First-principles data

Measurements on HfSiO4 (zircon-type tetragonal, I41/amd) find a = 6.572, c = 5.963 Å (earlier structure determination). Measurements on unstrained HfSiO4 (tetragonal, I41/amd) find a density of 7 g/cm³ (298 K). Calculations on HfSiO4 (I41/amd) (-1.5% biaxial strain in the (001) plane) with r²SCAN yield a cell length a of 6.483 Å, a unit-cell parameter c of 6.031 Å, a calculated density of 7.089 g/cm^3, an average nearest-neighbor distance ⟨dNN⟩ of 1.695 Å, a shortest Hf nearest-neighbour distance of 2.082 Å and a longest Hf–X distance (X = first-shell neighbor) of 2.279 Å. Calculations on PbSnSSe (R3m) (at 3 GPa) with r²SCAN yield a cell length a of 4.171 Å, a unit-cell parameter c of 20.42 Å, a calculated density of 7.075 g/cm^3, an average nearest-neighbor distance ⟨dNN⟩ of 2.912 Å, a shortest Pb nearest-neighbour distance of 2.950 Å and a longest Pb–X distance (X = first-shell neighbor) of 3.020 Å. As measured, HfSe3 (P21/m) has a = 5.379 Å (295 K, powder X-ray diffraction, on the paper's own axes). Calculations on hafnium triselenide (P21/m, No. 11) ((001) biaxial strain, ε = -1.5%) with r²SCAN+D3(BJ) yield a cell length a of 5.317 Å, a lattice parameter b of 3.669 Å, a unit-cell parameter c of 9.524 Å, a calculated density of 7.489 g/cm^3, an average nearest-neighbor distance ⟨dNN⟩ of 2.529 Å and a shortest Hf nearest-neighbour distance of 2.701 Å. With r²SCAN, we obtain for GeSiO4 (I41md) (+2% uniaxial strain along [110]) a cell length a of 6.116 Å, a unit-cell parameter c of 5.526 Å, a calculated density of 5.295 g/cm^3, an average nearest-neighbor distance ⟨dNN⟩ of 1.782 Å, a shortest O nearest-neighbour distance of 1.759 Å and a longest O–X distance (X = first-shell neighbor) of 1.889 Å. Calculations on MgYScAl (F-43m, No. 216) with r²SCAN yield a cell length a of 7.150 Å, a calculated density of 3.365 g/cm^3 and an average nearest-neighbor distance ⟨dNN⟩ of 3.096 Å. With r²SCAN, we obtain for Ti5Cr (Cmmm, No. 65) a cell length a of 4.524 Å, a lattice parameter b of 13.93 Å, a unit-cell parameter c of 3.080 Å, a calculated density of 4.985 g/cm^3 and an average nearest-neighbor distance ⟨dNN⟩ of 2.618 Å. With r²SCAN, we obtain for PdSbAs (Pmn21, No. 31) ((001) biaxial strain, ε = +0.8%) a cell length a of 3.982 Å, a lattice parameter b of 5.162 Å, a unit-cell parameter c of 6.293 Å, a calculated density of 7.782 g/cm^3, an average nearest-neighbor distance ⟨dNN⟩ of 2.558 Å and a shortest Pd nearest-neighbour distance of 2.514 Å. Calculations on Sr2BiSbO6 (R-3) (at 2 GPa) with r²SCAN yield a cell length a of 5.981 Å, a unit-cell parameter c of 14.12 Å, a calculated density of 6.855 g/cm^3, an average nearest-neighbor distance ⟨dNN⟩ of 2.122 Å, a shortest Bi nearest-neighbour distance of 2.317 Å and a longest Bi–X distance (X = first-shell neighbor) of 2.317 Å. With r²SCAN, we obtain for Sc2TiZnN (P4/mmm, No. 123) a cell length a of 4.356 Å, a unit-cell parameter c of 4.136 Å, a calculated density of 4.594 g/cm^3 and an average nearest-neighbor distance ⟨dNN⟩ of 2.299 Å. Calculations on Nb2V3Al (R-3m, No. 166) ((11-20) biaxial strain, ε = -1.2%) with r²SCAN yield a cell length a of 4.879 Å, a unit-cell parameter c of 12.97 Å, a calculated density of 6.728 g/cm^3, an average nearest-neighbor distance ⟨dNN⟩ of 2.601 Å, a shortest Nb nearest-neighbour distance of 2.856 Å and a longest Nb–X distance (X = first-shell neighbor) of 3.261 Å. When unstrained InP (F-43m) is measured, the density is 4.79 g/cm³ (theoretical density). Calculations on rock-salt indium phosphide (under uniaxial strain of -0.75% in the [111] direction) with r²SCAN yield a cell length a of 5.490 Å, a calculated density of 5.853 g/cm^3, an average nearest-neighbor distance ⟨dNN⟩ of 2.745 Å, a shortest In nearest-neighbour distance of 2.745 Å, a longest In–X distance (X = first-shell neighbor) of 2.745 Å and a mean transverse normal strain of 0.224 %. Experimentally, LaAuSn (P63mc) has a = 4.738, c = 7.863 Å (LiGaGe-type hexagonal, single crystal, 296 K, single-crystal XRD). With r²SCAN, we obtain for LaAuSn (P63mc, No. 186) a cell length a of 4.761 Å, a unit-cell parameter c of 8.065 Å, a calculated density of 9.538 g/cm^3, an average nearest-neighbor distance ⟨dNN⟩ of 2.940 Å, a shortest Sn nearest-neighbour distance of 2.810 Å and a longest Sn–X distance (X = first-shell neighbor) of 2.810 Å. Experiment gives CaGe2O5 (P-1) c = 6.862 Å (powder X-ray diffraction, on the paper's own axes). Experiment gives unstrained CaGe2O5 (phase not stated) a density of 4.86 g/cm³. With HSE, we obtain for CaGe2O5 (P-1, No. 2) ((100) biaxial strain, ε = +1%) a cell length a of 5.435 Å, a lattice parameter b of 5.575 Å, a unit-cell parameter c of 6.974 Å, a calculated density of 4.752 g/cm^3, an average nearest-neighbor distance ⟨dNN⟩ of 1.841 Å and a shortest Ge nearest-neighbour distance of 1.751 Å. Measurements on KS (P-62m) find a density of 1.95 g/cm³. Calculations on dipotassium disulfide (Immm, No. 71) with HSE yield a cell length a of 4.833 Å, a lattice parameter b of 6.535 Å, a unit-cell parameter c of 8.407 Å, a calculated density of 1.780 g/cm^3 and an average nearest-neighbor distance ⟨dNN⟩ of 2.663 Å. Calculations on In7P2As3Sb2 (R3m, No. 160) (under uniaxial strain of -0.75% in the [1-100] direction) with r²SCAN yield a cell length a of 4.348 Å, a unit-cell parameter c of 75.17 Å, a calculated density of 5.370 g/cm^3, an average nearest-neighbor distance ⟨dNN⟩ of 2.633 Å, a shortest P nearest-neighbour distance of 2.565 Å and a longest P–X distance (X = first-shell neighbor) of 2.633 Å. As measured, Nb3Pt (Pm-3n) has a = 5.153 Å and a density of 11.5 g/cm³. Calculations on A15 Nb3Pt (Pm-3n) with r²SCAN yield a cell length a of 5.169 Å, a calculated density of 11.40 g/cm^3 and an average nearest-neighbor distance ⟨dNN⟩ of 2.661 Å. Calculations on Ta4ZrNbW2Co4 (Amm2, No. 38) ((001) biaxial strain, ε = -0.75%) with r²SCAN yield a cell length a of 4.923 Å, a lattice parameter b of 8.611 Å, a unit-cell parameter c of 8.574 Å, a calculated density of 13.81 g/cm^3, an average nearest-neighbor distance ⟨dNN⟩ of 2.540 Å and a shortest Nb nearest-neighbour distance of 2.590 Å. Measurements on LaTaO4 (Cmc21) find a = 3.948, b = 14.688, c = 5.679 Å (diffraction, on the paper's own axes). With r²SCAN, we obtain for LaTaO4 (Cmc21) a cell length a of 3.952 Å, a lattice parameter b of 14.71 Å, a unit-cell parameter c of 5.648 Å, a calculated density of 7.763 g/cm^3, an average nearest-neighbor distance ⟨dNN⟩ of 2.021 Å and a mean nearest-neighbour (NN) distance of tantalum for a coordination number of 6 of 1.987 Å. With HSE, we obtain for RbAlPH (P63mc) (-1.5% biaxial strain in the (0001) plane) a cell length a of 3.910 Å, a unit-cell parameter c of 12.90 Å, a calculated density of 2.809 g/cm^3, an average nearest-neighbor distance ⟨dNN⟩ of 2.099 Å, a shortest Al nearest-neighbour distance of 1.662 Å and a longest Al–X distance (X = first-shell neighbor) of 1.662 Å. Calculations on Ni2AgCuIn2 (P3m1, No. 156) ((11-20) biaxial strain, ε = -3%) with r²SCAN yield a cell length a of 4.291 Å, a unit-cell parameter c of 5.339 Å, a calculated density of 9.825 g/cm^3, an average nearest-neighbor distance ⟨dNN⟩ of 2.552 Å, a shortest Cu nearest-neighbour distance of 2.512 Å and a longest Cu–X distance (X = first-shell neighbor) of 3.201 Å. With r²SCAN, we obtain for Ca3Ga2O6 (I4/mmm) (at 9 GPa) a cell length a of 3.703 Å, a unit-cell parameter c of 18.53 Å, a calculated density of 4.650 g/cm^3, an average nearest-neighbor distance ⟨dNN⟩ of 1.969 Å, a shortest Ga nearest-neighbour distance of 1.837 Å and a longest Ga–X distance (X = first-shell neighbor) of 1.890 Å. Calculations on Nb8Ni3Ru (C2/m, No. 12) with r²SCAN yield a cell length a of 8.471 Å, a lattice parameter b of 7.276 Å, a unit-cell parameter c of 6.497 Å, a calculated density of 8.962 g/cm^3, an average nearest-neighbor distance ⟨dNN⟩ of 2.615 Å and an angle β between the conventional lattice vectors a and c of 109.2 °. Experimentally, unstrained Si (α) has a density of 2.33 g/cm³ (298 K). Calculations on silicon (C2/m, No. 12) (under uniaxial strain of -1% in the [100] direction) with r²SCAN yield a cell length a of 13.69 Å, a lattice parameter b of 3.851 Å, a unit-cell parameter c of 6.349 Å, a calculated density of 2.244 g/cm^3, an average nearest-neighbor distance ⟨dNN⟩ of 2.336 Å and a shortest Si nearest-neighbour distance of 2.317 Å. Calculations on Al4NP3 (Amm2, No. 38) ((001) biaxial strain, ε = -0.75%) with GGA-PBEsol yield a cell length a of 3.632 Å, a lattice parameter b of 7.329 Å, a unit-cell parameter c of 10.44 Å, a calculated density of 2.568 g/cm^3, an average nearest-neighbor distance ⟨dNN⟩ of 2.139 Å and a shortest N nearest-neighbour distance of 1.968 Å. Calculations on Rb2NaInI4 (P2/m, No. 10) with HSE yield a cell length a of 8.716 Å, a lattice parameter b of 5.023 Å, a unit-cell parameter c of 8.753 Å, a calculated density of 3.747 g/cm^3, an average nearest-neighbor distance ⟨dNN⟩ of 3.472 Å and an angle β between the conventional lattice vectors a and c of 109.2 °. With r²SCAN, we obtain for Rb2PdS2 (Immm, No. 71) (under uniaxial strain of -0.5% in the [100] direction) a cell length a of 3.634 Å, a lattice parameter b of 7.381 Å, a unit-cell parameter c of 9.853 Å, a calculated density of 4.291 g/cm^3, an average nearest-neighbor distance ⟨dNN⟩ of 2.784 Å and a shortest S nearest-neighbour distance of 2.386 Å. Experiment gives SeS (phase not stated) a density of 3.056 g/cm³ (273 K). Calculations on selenium monosulfide (P1, No. 1) with HSE06+D3 yield a cell length a of 4.603 Å, a lattice parameter b of 4.643 Å, a unit-cell parameter c of 9.235 Å, a calculated density of 3.183 g/cm^3, an average nearest-neighbor distance ⟨dNN⟩ of 2.145 Å and a shortest S nearest-neighbour distance of 2.031 Å. With HSE, we obtain for BaPtH2 (R-3m, No. 166) a cell length a of 4.686 Å, a unit-cell parameter c of 12.26 Å, a calculated density of 7.148 g/cm^3 and an average nearest-neighbor distance ⟨dNN⟩ of 1.920 Å. Calculations on Mg6ZnO7 (Immm) with r²SCAN yield a cell length a of 2.976 Å, a lattice parameter b of 4.205 Å, a unit-cell parameter c of 20.83 Å, a calculated density of 4.117 g/cm^3 and an average nearest-neighbor distance ⟨dNN⟩ of 2.096 Å. Calculations on K3AuSeS (R3c, No. 161) with r²SCAN yield a cell length a of 8.772 Å, a unit-cell parameter c of 17.96 Å, a calculated density of 3.541 g/cm^3 and an average nearest-neighbor distance ⟨dNN⟩ of 2.797 Å. With GGA-PBEsol, we obtain for SrSb2SnO6 (R3, No. 146) (under uniaxial strain of +4.5% in the [0001] direction) a cell length a of 6.005 Å, a calculated density of 5.132 g/cm^3, an average nearest-neighbor distance ⟨dNN⟩ of 2.056 Å, a shortest O nearest-neighbour distance of 1.993 Å, a longest O–X distance (X = first-shell neighbor) of 2.348 Å and a mean transverse normal strain of -0.175 %. In experiments on MgGeN2 (Pna21), the density is 4.41 g/cm³ (X-ray density, X-ray powder diffraction). Calculations on magnesium germanium nitride (I-42d, No. 122) with r²SCAN yield a cell length a of 4.676 Å, a unit-cell parameter c of 8.577 Å, a calculated density of 4.425 g/cm^3, an average nearest-neighbor distance ⟨dNN⟩ of 1.923 Å, a shortest Mg nearest-neighbour distance of 2.081 Å and a longest Mg–X distance (X = first-shell neighbor) of 2.081 Å.